Calculations on NaSbTe2 [#160] with PBEsol+D3 (remark: doubtful: it includes the strain energy of another functional's geometry) yield an enthalpy of formation of -0.42 eV atom⁻¹.
Calculations on layered LiRhO2 [#166] with DFT (r2SCAN) yield an average volume per atom of 9.4 Å3/atom.
With DFT-PBEsol, we obtain for In5Ga2P3As4 [#160] (remark: without LO-TO splitting) a maximum zone-center phonon frequency (no LO-TO splitting) of 326 cm^-1.
With AM05, we obtain for TiPdNiGa [F-43m] an enthalpy of formation of -0.60 eV atom⁻¹.
With PET-OMAD-S (machine-learned potential), we obtain for Mg2HfTiN4 [#10] an enthalpy of formation of -1.53 eV atom⁻¹.
With DFT (LDA), we obtain for Cr4Mg [#87] a calculated E_gap of 0.00 eV.
With HSE12, we obtain for LaAuSO2 [#4] a calculated E_gap of 2.69 eV.
With HSE06+BSE, we obtain for TeF6 [#229] (at 8 GPa) a binding energy of the lowest zero-momentum exciton of 3.377 eV, an E_opt (first bright exciton) of 5.365 eV and a refractive index at 589 nm including excitonic effects of 1.502.
Calculations on Al6As5Sb [P-4m2] with DFT (r2SCAN) yield a calculated E_gap of 1.44 eV.
With rev-vdW-DF2, we obtain for PtAl4Si [#123] a calculated E_gap of 0.00 eV.
With rVV10, we obtain for ordered TiS0.25Se1.75 [#156] a bulk modulus of 39 GPa.
Calculations on Ni3In2Te2 [#166] with hybrid DFT (HSE06) (remark: doubtful: it includes the strain energy of another functional's geometry) yield an enthalpy of formation of -0.23 eV atom⁻¹.
Calculations on CsBiSe2 [#160] with PBEsol0 yield a calculated E_gap of 2.13 eV.
Calculations on Cs2MgI2Cl2 [#139] with EV93 yield a CBM effective mass of 0.48 m_e.
Calculations on YCo2Ag [#123] with PBEsol+DMFT yield a long-time d-shell moment in the paramagnet (maximum over sites) of 0.740 Bohr magnetons, a largest instantaneous d-shell magnetic moment of 1.509 Bohr magnetons and a quasiparticle mass enhancement factor m*/mb of 2.339.
Calculations on TiCu [#47] (on the lattice of TiIr) with TPSS yield a magnetization M of 0.50 Bohr magnetons per atom.
With DFT-PBEsol, we obtain for HfTiSb [#129] an electrical resistivity at 300 K of 22.3 uOhm cm.
When unstrained Sr2In2O5 (Ima2) is measured, the volume is 15.46 Å³/atom (diffraction). Calculations on brownmillerite Sr2In2O5 [Ima2] (-1.6% uniaxial strain along [100]) with r²SCAN+D3(BJ)+SOC yield an average volume per atom of 15.4 Å3/atom.
Calculations on Au2CdSnS3Se [#8] with HISS (remark: without LO-TO splitting) yield a maximum zone-center phonon frequency (no LO-TO splitting) of 381 cm^-1.
Calculations on Mg2CdHg4Se7 [#160] with DFT (r2SCAN) yield an enthalpy of formation of -0.67 eV atom⁻¹.
With DFT-PBEsol, we obtain for Rb2Pt3Se4 [Fmmm] a bulk modulus of 22 GPa.
With BLYP, we obtain for SnPbGe4S2Te4 [#8] (-1.5% biaxial strain in the (001) plane) a calculated minimum direct band gap of 0.688 eV.
Calculations on ordered Mg0.5Zn0.5Se [#31] with SCAN+rVV10 yield an average volume per atom of 22.2 Å3/atom.
With DFT (LDA), we obtain for Y4In3GaSe2 [Pm] (remark: doubtful: it includes the strain energy of another functional's geometry) an excess enthalpy over a mechanical mixture of R-3m Y2Ga2Se and R-3m Y2In2Se of 9.261 meV per atom.
Calculations on Zr3Cu2 [#139] (at 4 GPa) with DFT-PBEsol (remark: without LO-TO splitting) yield a maximum zone-center phonon frequency (no LO-TO splitting) of 242 cm^-1.
With DFT-PBEsol, we obtain for SrHgSi [#194] (+1.6% uniaxial strain along [0001]) an average volume per atom of 25.7 Å3/atom.
Calculations on Pb2CrO4 [#139] (on the lattice of Ba2CrO4) with SevenNet-l3i5 (machine-learned potential) (remark: without LO-TO splitting) yield a maximum zone-center phonon frequency (no LO-TO splitting) of 471 cm^-1.
Calculations on Ge3Si11 [R3m] (+2.4% uniaxial strain along [1-100]) with hybrid DFT (HSE06) yield an avg. transverse strain εT of -0.456 %.
Calculations on SeOF2 [#29] with rVV10 yield a calculated E_gap of 3.61 eV.
With PET-OMAD-S+D3(BJ) (machine-learned potential), we obtain for InGaAlSb3 [#20] a Hill shear modulus of 23.95 GPa, a VRH Young's modulus of 62.20 GPa, a ν (Hill average) of 0.299, an empirical-model Hv of 3.616 GPa, a speed of sound (longitudinal, polycrystalline) of 3.929 km s⁻¹ and a polycrystalline shear wave velocity of 2.105 km s⁻¹.
Calculations on Al7P2As3Sb2 [R3m] with PBE0-1/3 yield a calculated E_gap of 2.06 eV.
Calculations on W3MoS2Se6 [#156] (-0.75% biaxial strain in the (0001) plane) with r²SCAN+D3(BJ) yield an ε⊥ (normal to the (0001) plane) of 0.305 %.